DFT results

Within PET-OMat-S+D3(BJ) (machine-learned potential), ordered Hf₀.₅Zr₀.₅Se₂ (space group I4̄m2, tetragonal) (remark: without LO-TO splitting) is found to have an ω_max(Γ) of 207 cm⁻¹.
AlIn₃P₃As (space group Amm2, orthorhombic) (under 1 GPa) was studied in DFT (r2SCAN), where its average DOS within approximately ±0.2 eV of the Fermi level equals 0.475 states/eV per atom.
Within DFT-LDA, NiSi (space group Cmmm) (on the lattice of TiSi) is found to have a calculated band gap of 0.00 eV. Experimentally, unstrained NiSi (Pnma) has a band gap of 0 eV (a metal, no gap).
RuTiCN (space group P63mc) was studied in DFT (r2SCAN), where its calculated band gap equals 0.00 eV.
Within HSE06@PBE, Ga7AlN8 (space group P3m1) (+1% biaxial strain in the (0001) plane) is found to have a calculated direct band gap of 3.311 eV.
rocksalt manganese sulfide (fixed CdS cell) was studied in DFT (r2SCAN), where its largest local magnetic moment (spin contribution) equals 4.567 μ_B. When unstrained MnS (α, Fm-3m) is measured, the ordered moment is 5 μB (for Mn, 4.2 K).
KCuH3 (space group I4/mcm) (+2.4% uniaxial strain along [110], other dimensions held) was studied in DFT (PBEsol) (remark: doubtful: the cells may differ in a second way, such as a distortion that only some of them made, so their differences needn't come from the stated change), where its ΔE vs. the undeformed cell equals 0.070 meV/atom and its axial stress under uniaxial loading (tensile positive) equals 0.652 GPa.
A free-standing 2D crystal of germanium monosulfide (+1.5% in-plane biaxial strain) was studied in HSE06@PBE, where its calculated direct band gap equals 2.113 eV.
Zr₂Al₄C₅ (space group R3̄m, rhombohedral) (+0.75% (0001) biaxial strain) was studied in PET-MAD-S 1.6 (machine-learned potential), where its ΔE vs. the undeformed cell equals 1.877 meV/atom and its avg. in-plane stress (+ = tension) equals 3.281 GPa.
L12 Pt₃Sc was studied in DFT (PBEsol), where its mean atomic volume equals 15.5 Å³/atom. In the lab, Pt3Sc (Pm-3m) shows a volume of 15.50 Å³/atom (diffraction).
Within DFT (PBEsol), CuW (space group R3̄m, rhombohedral) is found to have a mean atomic volume of 13.9 Å³/atom.
Within DFT (PBEsol), HfGeN2 (space group P4/mmm) is found to have an average DOS within approximately ±0.2 eV of the Fermi level of 0.369 states/eV per atom, a mean carrier speed at the Fermi energy of 7.320 10⁵ m/s, a GH of 83.23 GPa, a Young's modulus (Voigt–Reuss–Hill average) of 219.9 GPa, an elastic stiffness c11 of 348.4 GPa and an elastic stiffness c12 of 159.1 GPa.
Hg₃S₂Se (space group Cc, monoclinic) was studied in revPBE, where its mean atomic volume equals 29.2 Å³/atom.
InCa₂ (space group Pnma, orthorhombic) (-2% (001) biaxial strain) was studied in DFT (PBEsol), where its lattice constant a equals 6.942 angstrom, its unit-cell parameter b equals 5.205 angstrom, its c lattice constant equals 9.947 angstrom, its mass density equals 3.603 g cm⁻³, its average nearest-neighbor distance equals 3.241 angstrom and its shortest center-to-vertex distance in the Ca coordination polyhedron equals 3.219 angstrom. In the lab, InCa2 (Pnma) shows a = 7.275, b = 5.371, c = 9.99 Å (diffraction, on the paper's own axes).
Li₃SbTe₃S (space group R3m, rhombohedral) was studied in DFT (PBEsol), where its mass density equals 3.502 g cm⁻³, its average nearest-neighbor distance equals 2.514 angstrom, its lattice constant a equals 8.608 angstrom, its c lattice constant equals 12.36 angstrom and its Sb-site bond distance averaged over the first neighbor shell equals 2.376 angstrom.
Ag2Ga (space group P-62m) was studied in WC (remark: doubtful), where its average DOS within approximately ±0.2 eV of the Fermi level equals 0.299 states/eV per atom.
ZrHfCN (space group P4/mmm) was studied in DFT (PBEsol), where its enthalpy of formation equals -1.54 eV atom⁻¹.
Ni₂Co₃Si₁₀ (space group Immm, orthorhombic) (-3% (001) biaxial strain) was studied in DFT (PBEsol), where its mean atomic volume equals 12.1 Å³/atom.
Within DFT-LDA, ordered Hf₀.₅Ti₀.₅Si (space group Cmmm, orthorhombic) (remark: doubtful) is found to have a mean carrier speed at the Fermi energy of 4.172 10⁵ m/s.
tetragonal BaNi2As2 (space group I4/mmm) was studied in DFT (PBE), where its mass density equals 6.600 g cm⁻³, its average nearest-neighbor distance equals 2.583 angstrom, its lattice constant a equals 4.146 angstrom, its c lattice constant equals 11.85 angstrom and its mean Ni-site bond distance (CN = 8) equals 2.649 angstrom. Measurements on it find a = 4.112, c = 11.54 Å.
Within DFT (PBE), NiMnSb₆ (space group C2/m, monoclinic) is found to have a lattice constant a of 13.02 angstrom, a unit-cell parameter b of 9.273 angstrom, a c lattice constant of 9.251 angstrom and an interaxial angle β in the conventional cell of 134.7 degrees.
FeCa₂SbO₆ (space group P2₁/m, monoclinic) was studied in r2SCAN+rVV10 (remark: not the ground state), where its calculated band gap equals 0.51 eV.
Within DFT (PBE), Ba3Zr2S7 (space group I4/mmm) (-2.4% biaxial strain in the (001) plane, other dimensions held) is found to have a hole conductivity effective mass (directional harmonic mean) of 0.820 m_0, a ΔE vs. the undeformed cell of 15.98 meV/atom and an avg. in-plane stress (+ = tension) of -4.212 GPa.
NbZr₆N₇ (space group R3̄m, rhombohedral) was studied in MACE-MPA-0 (machine-learned potential), where its GH equals 117.9 GPa, its Young's modulus (Voigt–Reuss–Hill average) equals 306.6 GPa, its elastic stiffness c11 equals 403.6 GPa, its elastic stiffness c12 equals 167.8 GPa, its elastic stiffness c13 equals 195.2 GPa and its elastic stiffness c33 equals 385.1 GPa.